Calculated properties

Experimentally, Tl3VS4 (I-43m) has a volume of 26.41 Å³/atom (diffraction). We ran DFT-LDA on Tl3VS4 [I-43m] and found that its volume is 24 Å3/atom.